crystal; symmetry; measured; functional; theoretical electronic band gap [eV]
lanthanum oxide iodide (LaOI); P4/nmm; optical gap 4.82 eV (powder, diffuse reflectance edge); PBE+D3(BJ); 3.25
indium monophosphide (InP); -; band gap 1.42 eV (zincblende, 0 K); PBE+D3(BJ); 0.69